Calculated properties

As measured, SrTiO3 (Pm-3m) has a shear modulus of 116.78 GPa (perovskite, 298 K, Hill average of single-crystal elastic constants, ultrasonic pulse), a Young's modulus of 267 GPa, a C11 of 318.1 GPa (cubic, single crystal), a C12 of 102.5 GPa (cubic, single crystal) and a C44 of 125 GPa (cubic perovskite, resonant ultrasound spectroscopy).
Q: What does GGA-PBE give for cubic perovskite strontium titanate?
A: The Hill shear modulus is 110.0 GPa, the VRH Young's modulus is 271.2 GPa, the C11 is 311.7 GPa, the C12 is 97.73 GPa and the C44 is 112.0 GPa.